DFT results

Ca$_{2}$TiSiO$_{6}$ (space group No. 123) was studied in GGA-PBE, where its V/N equals 10.5 Å³ per atom. Measurements on Ca2TiSiO6 (Fm-3m) find a volume of 10.17 Å³/atom (diffraction).

TaNb$_{2}$Sb$_{3}$ (space group No. 8) was studied in r2SCAN meta-GGA, where its formation energy from the elements equals -0.15 eV/atom.

Fe$_{3}$PtNi (space group No. 99) (under uniaxial strain of +2.4% in the [001] direction, other dimensions fixed) was studied in GGA-PBEsol, where its average nearest-neighbour interatomic distance equals 2.522 Å, its shortest Pt nearest-neighbour distance equals 2.656 Å and its longest center-to-vertex distance in the Pt coordination polyhedron equals 2.687 Å.

TaMo$_{2}$CrN$_{4}$ (space group No. 187) was studied in GGA-PBE, where its density of electronic states g(E) within roughly 0.2 eV on either side of the Fermi level equals 0.466 states/eV per atom.

Within MACE-MPA-0 (machine-learned potential), Ti$_{3}$MoAl$_{8}$ (space group No. 44) is found to have a B$_{0}$ of 131 GPa.

Within GGA-PBE, rhombohedral sodium bismuth fluoride (space group No. 166) is found to have an orientationally averaged effective hole mass (harmonic average) of 3.507 mₑ.

C15 ZrV2 (space group Fd-3m) (+0.5% biaxial strain in the (110) plane) was studied in GGA-PBEsol, where its density of electronic states g(E) within roughly 0.2 eV on either side of the Fermi level equals 1.862 states/eV per atom, its elastic strain energy equals 0.207 meV/atom and its mean in-plane stress σ$_{∥}$ (positive = tensile) equals 0.293 GPa.

Within GGA-PBE, MgHgS$_{2}$ (space group No. 123) is found to have a B$_{0}$ of 71 GPa.

Within GGA-PBEsol, NbW$_{6}$MoPt$_{4}$ (space group No. 6) (under biaxial strain of +2% in the (010) plane, other dimensions fixed) is found to have a density of electronic states g(E) within roughly 0.4 eV on either side of the Fermi level of 0.734 states/eV per atom, an elastic strain energy of 24.34 meV/atom and a mean in-plane stress σ$_{∥}$ (positive = tensile) of 12.02 GPa.

Si$_{6}$CGe$_{5}$ (space group No. 156) ((0001) biaxial strain, ε = +3%) was studied in r2SCAN meta-GGA, where its density of electronic states g(E) within roughly 0.4 eV on either side of the Fermi level equals 0.065 states/eV per atom.

ZnTe (space group F-43m) was studied in HSE06@PBE, where its calculated VBM–CBM gap equals 1.94 eV. When it is measured, the band gap is 2.26 eV (cubic, 300 K).

Within GGA-PBEsol, VSiC$_{2}$ (space group No. 156) is found to have a density of electronic states g(E) within roughly 0.4 eV on either side of the Fermi level of 0.508 states/eV per atom.